At the DFT-PBEsol level, a (012)-oriented surface of orthorhombic CaNbO3 shows a specific surface energy of 1.5 J m-2.

At the r²SCAN+rVV10 level, ErBiCl6 in Amm2 (remark: 4f moments left out) shows a net magnetization of 0.0 Bohr magnetons per atom.

According to r²SCAN+rVV10, Fe8Al3 in R-3m has an E_form of -0.2 eV per atom.

According to DFT-r2SCAN, a (100)-oriented surface of CsB3O5 in P212121, #19 has an ionisation energy of 5.6 eV.

According to r²SCAN+U, a neutral O vacancy in LiMn2O3 in P1 (O-rich) has a ΔE_f of 3.7 eV.

According to r²SCAN, quasi-harmonic to first order, zircon-type LuVO4 in I41/amd, #141 has a mean linear thermal expansion coefficient at room temperature from r2SCAN of 3.8 ppm/K, an average linear thermal expansion coefficient from 300 to 1000 K calculated with r2SCAN of 4.8 ppm/K, a mode-averaged Grüneisen parameter at room temperature calculated with the r²SCAN functional of 0.70, a thermal pressure coefficient αK_T at room temperature calculated with r²SCAN of 1.67 MPa/K, a linear thermal expansion coefficient along the a axis at room temperature (r2SCAN) of 1.2 ppm/K and an axial thermal expansivity along b at room temperature from r²SCAN of 1.2 ppm/K. Experiment gives it a linear thermal expansion coefficient of 6.34 10⁻⁶/K (zircon, 298 to 1273 K, average over axes, high-temperature XRD) and a linear thermal expansion coefficient of 3.6 10⁻⁶/K (in the basal plane, 298 to 1273 K, high-temperature powder XRD).

At the r²SCAN+rVV10 level, a (20-1)-oriented surface of K2WO4 in C2/m, #12 (atoms: as cut, against: water) shows a depth of the valence band maximum below the vacuum level in semilocal DFT of 4.60 eV and a depth of the conduction band minimum below the vacuum level in semilocal DFT of -0.59 eV.

According to r²SCAN+rVV10, BaMg2Ge2 in I4/mmm, #139 has an E_form of -0.6 eV per atom.

At the DFT-r2SCAN level, a (105)-oriented surface of LaPd2Ge2 in I4/mmm, #139 shows a vacuum work function of 3.6 eV.

At the DFT-r2SCAN level, La3Pd4 in R-3, #148 shows an E_form of -0.9 eV per atom.

According to the RPA on formation and cohesion (on r²SCAN's orbitals), ScTiGe4 in Amm2, #38 has a RPA cohesive energy of 4.46 eV per atom.

According to band alignment (HSE06, as a correction to r²SCAN+rVV10), a (01-12)-oriented surface of In2S3 in R-3c, #167 (against: CdTe) has a HSE06 conduction band offset relative to CdTe of -1.10 eV, a HSE06 valence band offset (hole barrier) from CdTe of 1.01 eV and a HSE06 min(CBO, VBO) vs. CdTe of -1.10 eV.